First-principles data

GeSi5 (P3m1, #156), (0001) in-plane biaxial strain of +0.75% / DFT-PBEsol / average volume per atom 20.7 Å³/atom
Ba2SnPbO6 (barium tin lead oxide) (P4/mmm, #123) / DFT-PBE / average volume per atom 15.5 Å³/atom
CuInO2 (copper indium oxide) (P3m1, #156) / PET-OMAD-S (machine-learned potential) / average volume per atom 13.6 Å³/atom; vs experiment: CuInO2 (R-3m): volume 13.60 Å³/atom (diffraction)
Fe2CoPt intermetallic (R3m, #160) / PET-OMat-S (machine-learned potential) / average volume per atom 12.8 Å³/atom
pyrite TiO2 / PET-MAD-S 1.6+D3(BJ) (machine-learned potential) / average volume per atom 9.5 Å³/atom; vs experiment: TiO2 (P42/mnm): volume 10.41 Å³/atom (diffraction)
orthorhombic SrSnO3 (Pnma, #62) / PET-OMat-S (machine-learned potential) / average volume per atom 13.8 Å³/atom; vs experiment: volume 13.13 Å³/atom (diffraction)
hexagonal-diamond Ge (P63/mmc), +2.4% biaxial strain in the (10-10) plane / DFT-PBEsol / average volume per atom 23.7 Å³/atom; vs experiment: unstrained Ge (Fd-3m): volume 22.64 Å³/atom (298 K, diffraction)
AgMgAuSn intermetallic (F-43m, #216), at 3 GPa / DFT-PBE / average volume per atom 19.4 Å³/atom
InGaAl2O6 (indium gallium aluminum oxide) (Cm, #8) / MACE-MPA-0 (machine-learned potential) / average volume per atom 11.2 Å³/atom
CuAl2-type CrSb2 (I4/mcm), spins alternating (001) planes / DFT-PBE / average volume per atom 21.4 Å³/atom; vs experiment: CrSb2 (Pnnm): volume 22.59 Å³/atom (diffraction)
B3AsSb2 (P3m1) / DFT-PBEsol / average volume per atom 16.4 Å³/atom
antiperovskite Fe3NiN / DFT-PBEsol / average volume per atom 10.3 Å³/atom
omega-phase Nb / PET-MAD-S 1.6 (machine-learned potential) / average volume per atom 18.5 Å³/atom; vs experiment: Nb (Im-3m): volume 18.07 Å³/atom (diffraction)
FeNi (R-3m) / vdW-DF-cx / average volume per atom 10.8 Å³/atom; vs experiment: FeNi (P4/mmm): volume 11.49 Å³/atom (diffraction)
CoNiCu (P3m1), +0.75% biaxial strain in the (10-10) plane / EAM (force field) / average volume per atom 11.4 Å³/atom
YScO3 (yttrium scandium oxide) (P3m1, #156), at 4.5 GPa / DFT-PBEsol / average volume per atom 11.7 Å³/atom